Within GFN1-xTB (tight binding), AuRu7 (space group C2/c) (intermediate pair configuration) is found to have an E(pair) − E(isolated defects) of 0.064 eV.
Within LDA, Pb2Si (010) (space group Imm2) (slab thickness = 13.9 Å) (remark: doubtful: the cells may differ in a second way, such as a distortion that only some of them made, so their differences needn't come from the stated change) is found to have a vacuum work function of 3.9 eV.
Within TPSS, Pb2SSe (11-20) (space group P3m1) (slab thickness = 8.4 Å) (remark: doubtful: it includes the strain energy of another functional's geometry) is found to have a surface energy σ of 0.3 J m⁻².
PtNi (11-20) (space group P-6m2) (slab thickness = 9.4 Å) was studied in r2SCAN, where its vacuum work function equals 4.8 eV.
A neutral W vacancy (next to 6 S) in WSSe (space group P-6m2) (24-atom cell, from the pure elements) was studied in PET-OMat-S+D3(BJ) (machine-learned potential), where its defect formation enthalpy ΔH_f equals 6.1 eV.
HgMn2S3 (100) (space group Imm2) (slab thickness = 4.1 Å) was studied in revPBE, where its E_vac − E_CBM equals 3.9 eV.
Within PBE+D3(BJ), a Ga dopant on a Sn site (site 1 of 2) in Sn4ZnMgO10 (space group Amm2) (substituted fraction x = 1/12) is found to have a maximum site-projected spin moment of 0.133 Bohr magnetons.
iron monoboride (space group Pnma) was studied in PBEsol, where its mean density of states in a window of roughly ±0.2 eV centred on E_F equals 0.794 states/eV per atom, its spin polarization near the Fermi level equals -76.45 % and its maximum site-projected spin moment equals 1.167 Bohr magnetons. Experimentally, FeB (Pnma) has an ordered moment of 1.1 μB (for Fe, 4 K, magnetisation).
Ga substituting for Sn (next to 3 Ge and 1 Si) in SnGeSi (space group P3m1) (25% Ga) was studied in r2SCAN, where its mean density of states in a window of roughly ±0.4 eV centred on E_F equals 0.174 states/eV per atom.
Nb2SiC (110) (space group P4/mmm) (slab thickness = 7.3 Å) was studied in PBE, where its vacuum work function equals 4.3 eV.
Within LDA, HfGeSi4N8 (space group R3m) is found to have an average electron effective mass of 0.37 mₑ.
The (001) surface of Fe3Ni2 (space group Immm) (19.7 Å film) was studied in PBEsol, where its vacuum work function equals 4.6 eV.
α-Zr (space group P63/mmc) was studied in PBEsol, where its mean density of states in a window of roughly ±0.4 eV centred on E_F equals 1.170 states/eV per atom.
Within optB88-vdW, the (11-20) surface of TiTaC (space group P3m1) (7.6 Å film) is found to have a vacuum work function of 3.6 eV.
Within HSEsol, a Si dopant on a B site in a sheet of boron nitride (x_Si = 11.1%) (remark: doubtful) is found to have an E_vac − E_CBM of 2.5 eV.
TaNbMo2Co8 (space group P3m1) was studied in r2SCAN, where its mean density of states in a window of roughly ±0.4 eV centred on E_F equals 1.164 states/eV per atom, its spin polarization near the Fermi level equals -20.88 % and its maximum site-projected spin moment equals 1.758 Bohr magnetons.